Formula & Space group & System & Theory & Remark & Result & expt. \\
\hline
ScBiTe3 & No. 160 & free-standing 2D crystal, 1L & PET-OMAD-S+D3(BJ) (machine-learned potential) & - & energy of formation -0.55 eV/atom & - \\
Al2BP2As (11-20) surface & No. 156 & thickness t = 7.4 Å & DFT-PBEsol & - & surface energy 0.87 J/m2 & - \\
AlBP2 (1 0 0) surface & No. 31 & thickness t = 12.1 Å & DFT (r2SCAN) & - & computed smallest direct gap 2.022 eV & - \\
Sr3BeN2O & P4/mmm & - & MACE-MPA-0 (machine-learned potential) & - & elastic constant C44 24.95 GPa; Poisson's ratio (Hill average) 0.285; longitudinal speed of sound in a polycrystal 5.468 km/s; transverse speed of sound in a polycrystal 2.997 km/s; elastic Debye temperature 384.6 K & - \\
Ti6WO12 & No. 148 & - & MACE-MPA-0 (machine-learned potential) & - & bulk modulus 181 GPa & - \\
As & No. 164 & neutral V_As defect, 36-atom supercell & HSE06+D3(BJ) & - & computed gap between filled and empty levels 0.000 eV & - \\
Ga5PAs2Sb2 (1 0 0) surface & No. 119 & thickness t = 8.2 Å & optB88-vdW & - & ionization energy 4.80 eV & - \\
V3Mo2Ru (1 1 0) surface & No. 123 & thickness t = 6.4 Å & r2SCAN+SOC & - & surface energy 3.02 J/m2 & - \\
Nb3TiC2Ge2 & No. 156 & neutral Ti_i defect, 32-atom supercell & vdW-DF3-opt2 & - & density of states within about 0.4 eV of the Fermi level 0.455 states/eV per atom & - \\
La2CoPtO6 & P21/c & (010) surface, 5.8 Å film & DFT-PBEsol & - & ionization energy 4.50 eV & - \\
wurtzite-derived MgGeN2 & - & - & DFT (LDA) & - & computed widest gap near the Fermi level 2.874 eV; computed gap between filled and empty levels 2.874 eV & MgGeN2 (Pna21): band gap = 4.28 eV (film, optical transmittance) \\
ordered Zn0.5Cd0.5O & No. 8 & - & CHGNet 0.3.0 (machine-learned potential) & - & elastic Debye temperature 280.7 K & - \\
PtSnS & No. 29 & neutral Xe_i defect, 24-atom cell, chemical potentials of the pure elements & DFT (r2SCAN) & - & defect formation energy 10.23 eV & - \\
Ti2Ru3Ga (10-10) surface & No. 164 & thickness t = 11.1 Å & hybrid DFT (HSE06) & - & density of states within about 0.2 eV of the Fermi level 0.298 states/eV per atom & - \\
Sc3Mn2IrSn2Ge & No. 6 & - & PET-OMat-S (machine-learned potential) & - & volume 18.9 Å³/atom & - \\
ScNbFeSiGe & Cm & - & DFT (r2SCAN) & - & mean distance from Si to its 9 nearest neighbours 2.630 Å; mean distance from Ge to its 9 nearest neighbours 2.648 Å & - \\
La4Co2Si3Ge & No. 8 & - & DFT (r2SCAN) & - & density of states within about 0.4 eV of the Fermi level 0.755 states/eV per atom; energy of mixing from La2CoGe2 and La2CoSi2 in the C2/m structure 8.053 meV/atom & - \\
MoCuAl10 & No. 2 & neutral B_i defect, 36-atom cell, chemical potentials of the pure elements & SG4 & doubtful: it includes the strain energy of another functional's geometry & defect formation energy 0.98 eV & - \\
AgCu2Zn3 (1 1 0) surface & No. 123 & thickness t = 4.0 Å & SevenNet-l3i5 (machine-learned potential) & - & surface energy 0.97 J/m2 & - \\
Mn4GeS8 (0 0 1) surface & No. 216 & thickness t = 9.3 Å & DFT (r2SCAN) & - & surface energy 0.18 J/m2 & - \\
Hf3Nb3TiC7 & No. 8 & neutral V_Hf defect (site 3 of 3), 42-atom cell, chemical potentials of the pure elements & DFT-PBEsol & - & defect formation energy 8.23 eV & - \\
ordered As2S1.5Te1.5 & - & P_Te defect (6-fold site) in a sheet, 1 out of 6 & r2SCAN+D3(BJ) & doubtful: it includes the strain energy of another functional's geometry & substitution energy 0.62 eV & - \\
ZrAuIn & P-62m & - & DFT (r2SCAN) & - & density of states within about 0.2 eV of the Fermi level 0.450 states/eV per atom & - \\
BaGaSbF & P4/nmm & (100) surface, 9.6 Å film & DFT-PBEsol & - & electron affinity 3.21 eV & - \\
Ti3TaIn2 (1 1 0) surface & No. 123 & thickness t = 7.0 Å & hybrid DFT (HSE06) & doubtful: it includes the strain energy of another functional's geometry & surface energy 1.84 J/m2 & - \\
L21 ZrPd2In (1 1 0) surface & - & thickness t = 9.2 Å & DFT (LDA) & - & work function 3.93 eV & - \\
InGa4AlAs3N3 & No. 1 & - & DFT (r2SCAN) & doubtful: the gap is so narrow that the bands may be inverted & mean electron mass 0.15 m_e & - \\
Pt2PdAl & No. 69 & neutral Pd_Pt defect (12-fold site), 32-atom supercell & DFT-PBEsol & - & density of states within about 0.4 eV of the Fermi level 0.557 states/eV per atom & - \\
ScSiSe3 & - & Tl_Si defect in a sheet, 1 out of 8 & hybrid DFT (HSE06) & - & computed widest gap near the Fermi level 1.036 eV; computed gap between filled and empty levels 1.036 eV; net spin moment of the cell 1 μB; largest spin moment on one atom 0.166 μB & - \\
ordered Ge0.125Si0.875 & No. 160 & Sb_Si defect (site 12 of 14), 1 out of 42 & hybrid DFT (HSE06) & - & computed widest gap near the Fermi level 0.966 eV; computed gap between filled and empty levels 0.000 eV & - \\
Mg2Cd3ZnTe6 & No. 8 & Li_Mg defect (site 1 of 2), 16.7% Li-doped & hybrid DFT (HSE06) & doubtful: the k-mesh, or the interpolation on it, may be too coarse & computed widest gap near the Fermi level 2.070 eV & - \\
Zr3Nb2MoN6 & No. 187 & - & SOGGA & - & density of states within about 0.4 eV of the Fermi level 0.443 states/eV per atom & - \\